Task: estimate the MACE-MPA-0 (machine-learned potential) result for ordered Rb0.5K0.5PbI3 in P4/mmm.
Answer: lowest Γ-point phonon frequency excluding acoustic modes (imaginary reported as negative) -47.25 cm⁻¹

Q: What does PBEsol give for a sheet of AgBP2S6 (+0.75% biaxial strain in its plane)?
A: The ionization potential (IP) is 5.79 eV.

Q: What does PBE give for wurtzite copper(I) chloride (+0.8% uniaxial strain parallel to [1-100]) (remark: without LO-TO splitting)?
A: The maximum zone-center phonon frequency (no LO-TO splitting) is 244 cm⁻¹.
In experiments on unstrained CuCl (F-43m), the highest zone-centre phonon is 166 cm⁻¹ (4.2 K, inelastic neutron scattering).

Q: What does PBE0 give for hexagonal yttria in P-3m1?
A: The calculated bandgap is 6.49 eV.
In the lab, Y2O3 (cubic, Ia-3) shows a band gap of 5.6 eV.

Task: estimate the PBEsol result for zincblende indium arsenide in F-43m (+2% uniaxial strain parallel to [001]).
Answer: average volume per atom 28.4 Å3/atom
Experimentally, unstrained InAs (F-43m) has a volume of 27.79 Å³/atom (diffraction).

Task: estimate the WC result for ordered RbTa0.5Nb0.5O3 in P4/mmm (remark: doubtful).
Answer: harmonic mean of the directional hole effective masses 1.474 m0

Q: What does WC give for Sr2HfPbO6 in I4/m (remark: doubtful)?
A: The harmonic mean of the directional hole effective masses is 1.389 m0.

Q: What does LDA give for CsCl-type MgSc (-2% uniaxial strain parallel to [110])?
A: The average DOS within approximately ±0.2 eV of the Fermi level is 1.263 states/eV per atom, the average band velocity magnitude at EF is 2.772 10⁵ m/s, the strain energy per atom is 1.208 meV/atom and the tension-positive uniaxial stress is -0.906 GPa.